Compound, Symmetry, Case, Method, Remark, Result, measured
rhombohedral PbBaI, R-3m, +3% uniaxial strain along [11-20], HSE06+D3(BJ), -, calculated VBM–CBM gap 0.00 eV, -
CsAgAlF6, C2, -, PBEsol, -, ΔE_f -2.56 eV atom⁻¹, -
tetragonal Cu2Pt3Mo, P4/mmm, -, mBEEF, -, ΔE_f -0.29 eV atom⁻¹, -
trigonal Re2SSeTe2, P3m1, -, LDA, -, calculated VBM–CBM gap 0.00 eV, -
SnS2, I-42d, -, r2SCAN, -, average κ_L at 300 K 2.309 W m-1 K-1; lattice thermal conductivity perpendicular to the c axis at 300 K 1.862 W m-1 K-1; κ_L along the c axis at 300 K 3.203 W m-1 K-1; isotropic average of the lattice thermal conductivity tensor at 300 K in the absence of isotopic disorder 2.342 W m-1 K-1, "SnS2 (P-3m1): thermal conductivity = 3.45 W/(m K) (nanostructure, 16 nm, in the basal plane, 295 K, microfabricated thermoelectric measurement platform)"
trigonal RhSrKF6, P312, -, PBEsol, -, calculated VBM–CBM gap 1.93 eV, -
Sn7Ge3PbSi, P3m1, -, optPBE-vdW, -, ΔE_f 0.10 eV atom⁻¹, -
monoclinic AlB3N3As, Pm, -, r2SCAN, -, calculated VBM–CBM gap 0.00 eV, -
SrAu2Zn2, Fmmm, -, BEEF-vdW, -, DOS near E_F (about ±0.4 eV) 0.430 states/eV per atom, -
InHSe, P-1, -, r²SCAN+D3(BJ)+SOC, doubtful: it includes the strain energy of another functional's geometry, ΔE_f -0.43 eV atom⁻¹, -
tetragonal Ti2N2O, I4/mmm, -, PET-MAD-S 1.6 (machine-learned potential), -, C44 29.10 GPa; Poisson's ratio (Hill) 0.374, -
cubic hafnium monosilicide (HfSi), Fm-3m, -, HSE06, -, calculated VBM–CBM gap 0.00 eV, -